Computed values

spinel magnesium chromite by r2SCAN, at 300 K with vibrations => phonon-corrected volume V at room temperature from the r2SCAN meta-GGA 10.43 Å^3/atom [lab value: volume = 10.33 Å³/atom (diffraction)]
Ag3Ge2Si3P6(332) (space group I-43m) by r2SCAN+rVV10 (remark: may be polar) => surface energy σ 1.2 J/m^2
PdCdAs(210) (space group F-43m) by r²SCAN (remark: perhaps lowered by a distortion) => surface energy σ 0.6 J/m^2
Ga2PSe (space group P63mc) by r2SCAN+rVV10 => shear modulus G 28 GPa, modulus of elasticity in tension 71 GPa
Ba4PbBi5 (space group C2/m), spin-orbit: if heavy by Eliashberg theory (on r2SCAN's linear response, with PBEsol's spin-orbit correction) => superconducting transition temperature from isotropic Eliashberg theory 4.5 K, anisotropic Migdal–Eliashberg critical temperature Tc (r²SCAN, SOC-corrected where applicable) 4.9 K, electron-phonon interaction constant λ 1.26, ω_log (r2SCAN, with any SOC correction) 4.4 meV, Sommerfeld coefficient γ (r2SCAN, SOC-corrected where applicable) 28.94 mJ/(mol K²), clean-limit London penetration depth (r2SCAN, with any spin-orbit correction) 111 nm
Al4C2SeS (space group I-4) by r²SCAN => ρ_calc 3.19 g cm⁻³, energy relative to competing phases 8 meV per atom, cohesive energy Ec 5.02 eV atom⁻¹
Y2Ti3O9 (space group Pnma) by r²SCAN => calculated bandgap energy 2.8 eV
delafossite copper indium oxide (space group R-3m) by r2SCAN+rVV10 => enthalpy of formation -1.4 eV atom⁻¹
In3S4 (space group C2/m) by r²SCAN => volume 23 Å^3/atom [lab value: In3S4 (Fd-3m): volume = 22.02 Å³/atom (diffraction)]
Nb11Tc6H (space group I-4m2) by r²SCAN => shear modulus G 91 GPa, modulus of elasticity in tension 241 GPa
Cs2(NO3)Cl (space group Pnma) by r2SCAN+rVV10 => enthalpy of formation -1.5 eV atom⁻¹
CaHfO3 (space group R-3) by r²SCAN => calculated bandgap energy 5.7 eV
Pt3Sn2Sb (space group Cmcm) by r2SCAN+rVV10 => enthalpy of formation -0.6 eV atom⁻¹
Li2Ga3N3H2(0001) (space group R3m) by r²SCAN => surface energy σ 0.8 J/m^2
Sr21La6O26 (space group I4/mmm) by r²SCAN => bulk resistivity times mean free path, ρ0λ 39.9 10⁻¹⁶ Ω m², ρλ along the best axis 37.1 10⁻¹⁶ Ω m², ρ × λ (worst-case axis) 46.7 10⁻¹⁶ Ω m², current spin polarisation (positive for majority spin) 0.00 %
Sn2Ta2O9 (space group P2/m) by r²SCAN => shear modulus G 55 GPa, modulus of elasticity in tension 150 GPa